First-principles data

Compound  Space group  System  Functional  Remark  Enthalpy of formation [eV/atom]  measured
pyrite-type GeN$_2$  -  -  PET-OMat-S (machine-learned potential)  -  0.21  -
AsCs$_2$Na$_8$P$_3$Rb$_2$  Fmm2, no. 42  -  DFT-HSE06  -  -0.34  -
Ba4As  Pm-3m  -  DFT-r2SCAN  -  -0.58  -
Pt$_7$V  I4/mmm, no. 139  -  PET-OMat-S (machine-learned potential)  -  -0.27  -
Ti2In2N  R-3m  -  vdW-DF2  doubtful: it includes the strain energy of another functional's geometry  -0.64  -
Cl$_3$IMoO  P1, no. 1  -  DFT (LDA)  -  -1.51  -
SrCa3MgZn3  Fmmm  -  MACE-MPA-0 (machine-learned potential)  -  -0.17  -
O$_{12}$Pb$_4$TiZr$_3$  Cm, no. 8  -  DFT-HSE06  -  -2.49  -
cubic Nb$_3$Sn  -  -  DFT-r2SCAN  -  -0.23  NbSn0.3333 (alloy, Pm-3n): formation enthalpy -21.59 kJ/mol, or -0.1678 eV/atom (298 K, Knudsen effusion mass spectrometry at high temperature)
BaMo$_3$Se$_3$  P6$_3$/m, no. 176  -  DFT-PBEsol  -  -0.86  -
Fe$_2$GeMnN  I4/mcm, no. 140  -  vdW-DF2  not the ground state; doubtful: it includes the strain energy of another functional's geometry  0.10  -
S$_2$Se$_6$TaW$_3$  P$\bar{6}$m2, no. 187  -  rVV10  -  -0.61  -
Ca2PdIn  P4/mmm  -  DFT-r2SCAN  -  -0.60  -
Y3AgAl3Ge2  P-62m  -  BLYP  doubtful: it includes the strain energy of another functional's geometry  -0.58  -
HfPdSi  P2$_1$/m, no. 11  -  DFT-PBEsol  -  -1.02  -
AlGa$_4$N$_8$ScY$_2$  Amm2, no. 38  -  WC  doubtful: it includes the strain energy of another functional's geometry  -0.91  -
BiNa$_2$Rb  Pmmn, no. 59  -  OFR2  doubtful: it includes the strain energy of another functional's geometry  -0.43  -
AlCo$_6$Fe$_3$In$_2$  Immm, no. 71  -  DFT-r2SCAN  -  -0.11  -
Ba$_3$Ge$_2$O$_9$Si  R$\bar{3}$m, no. 166  -  DFT (LDA)  -  -2.94  -
PtSSe  Pm, no. 6  isolated sheet, number of layers: 1  PET-OMat-S (machine-learned potential)  doubtful: it includes the strain energy of another functional's geometry  -0.37  -
Au5CuBi4  I4  -  MACE-MPA-0 (machine-learned potential)  -  -0.03  -
CNi$_3$  P6$_3$22, no. 182  -  r2SCAN+rVV10  doubtful: it includes the strain energy of another functional's geometry  0.06  CNi3 (R-3c): formation enthalpy 38.5 kJ/mol (298 K)
Ge$_4$S$_2$SnTe$_3$  R3m, no. 160  -  DFT-r2SCAN  -  -0.11  -
Sr3Ga2O6  I4/mmm  -  MS1  doubtful: it includes the strain energy of another functional's geometry  -2.50  -
Co$_3$Fe$_3$Ni$_2$  R$\bar{3}$m, no. 166  -  MACE-MPA-0 (machine-learned potential)  -  0.05  -
NbSn$_2$  Fddd, no. 70  -  SG4  -  -0.28  -
AuLa$_3$S$_6$  P$\bar{1}$, no. 2  -  PBEsol+D3  doubtful: it includes the strain energy of another functional's geometry  -1.68  -
Cd4Sn2SeS7  Pm  -  DFT-PBEsol  -  -0.49  -
AuIn$_4$Mg$_4$Pd$_3$Zr$_4$  P$\bar{4}$3m, no. 215  -  PET-OMat-S (machine-learned potential)  -  -0.41  -
BCo$_2$ScSi  I4mm, no. 107  -  DFT-PBEsol  -  -0.74  -
F$_6$LiRbRh  P312, no. 149  -  SevenNet-0+D3(BJ) (machine-learned potential)  -  -2.19  -
Br$_6$Li$_2$Pt  P$\bar{3}$1m, no. 162  isolated sheet, number of layers: 1  r2SCAN+D3(BJ)  -  -1.14  -